Compound & Space group & Case & Theory & Remark & ΔH$_f$ [eV/atom] & experiment \\
\hline
Al2 Ca1 Po4 & I422 & - & DFT-PBEsol & - & -0.49 & - \\
MnTiF6 & Fm-3m & - & DFT-PBEsol & - & -3.03 & - \\
C1 Hf2 Mn2 Si2 & I4/mmm & - & DFT-r2SCAN & doubtful & -0.56 & - \\
Ta4VB6 & Cmmm & - & PET-MAD-S 1.6 (machine-learned potential) & - & -0.84 & - \\
Al1 In2 P4 Y1 & I4/mmm & - & RPA@r2SCAN & - & -0.52 & - \\
ordered PtS$_{0.5}$Se$_{0.5}$ & P$\bar{4}$m2 & - & SevenNet-0 (machine-learned potential) & - & -0.33 & - \\
SrPb2Te3 & Immm & - & PET-OMat-S (machine-learned potential) & - & -0.85 & - \\
Al5 As4 Ga3 P4 & Cm & - & DFT (LDA) & doubtful: it includes the strain energy of another functional's geometry & -0.25 & - \\
Al6 Co3 Ir3 Ta4 & Fmm2 & Fmm2 order with 50% unlike pairs & DFT-PBEsol & - & -0.34 & - \\
As2WTe3 & P-3m1 & - & MS0 & doubtful: it includes the strain energy of another functional's geometry & 0.37 & - \\
Al1 In3 P2 Sb2 & Amm2 & - & SCAN & doubtful: it includes the strain energy of another functional's geometry & -0.24 & - \\
Au1 Cu1 Sb1 & P2$_1$3 & - & DFT-PBEsol & - & 0.01 & - \\
Cr2 N1 & I4$_1$/amd & - & DFT-PBEsol & - & -0.46 & Cr2 N1 (P-31m): formation enthalpy -30.8 kcal/mol (298.15 K, combustion calorimetry) \\
Pb3 S2 Se1 Sn1 Te1 & I4mm & - & revTPSS & doubtful: it includes the strain energy of another functional's geometry & -0.46 & - \\
ZnPtO3 & Cmmm & - & MACE-MPA-0 (machine-learned potential) & - & -0.95 & - \\
Sr2Ca3Pt2 & C2/m & - & PET-OMat-S (machine-learned potential) & - & -0.63 & - \\
In3 S2 Te1 & P$\bar{3}$m1 & - & rev-vdW-DF2 & - & -0.42 & - \\
Ag1 Au1 Ni1 Sn2 & P3m1 & - & PET-OMat-S (machine-learned potential) & - & -0.02 & - \\
Cu1 Ni1 & Pm$\bar{3}$m & - & optB88-vdW & - & 0.08 & - \\
SnTiSSe3 & Pm & - & DFT-HSE06 & doubtful: it includes the strain energy of another functional's geometry & -0.79 & - \\
Al12 Mo1 & Im$\bar{3}$ & - & DFT-HSE06 & doubtful: it includes the strain energy of another functional's geometry & -0.14 & - \\
Mg2 Pb3 S3 Se2 & R$\bar{3}$m & - & AM05 & doubtful: it includes the strain energy of another functional's geometry & -0.85 & - \\
ordered HgS$_{0.25}$Te$_{0.75}$ & R3m & - & DFT-PBEsol & - & -0.12 & - \\
CaTi2O4-type MgAl$_2$O$_4$ & - & - & DFT (LDA) & - & -3.37 & MgAl2O4 (Fd-3m): formation enthalpy -2299 kJ/mol (298 K, NIST-JANAF thermochemical tables) \\
Co4 In5 Mn1 & P4/mmm & - & PET-OMat-S (machine-learned potential) & - & 0.15 & - \\
Au4 Bi2 Ca1 & R$\bar{3}$m & - & DFT-HSE06 & doubtful: it includes the strain energy of another functional's geometry & -0.20 & - \\
Bi4 Li1 O14 Ta3 & C2/c & - & WC & doubtful: it includes the strain energy of another functional's geometry & -2.18 & - \\
C2 Se1 Te5 Tl4 & C2 & - & DFT-r2SCAN & - & 0.20 & - \\
Al3 Ga5 S3 Se5 & P3m1 & - & DFT (LDA) & doubtful: it includes the strain energy of another functional's geometry & -0.67 & - \\
Gd1 Lu4 O12 Y3 & Pm & - & DFT-PBEsol & - & -3.55 & - \\
Au2 Ca1 Ga2 Sr1 & P$\bar{3}$m1 & - & OFR2 & - & -0.69 & - \\
Ir1 Ni2 Si4 V2 & P3m1 & - & SCAN & - & -0.31 & - \\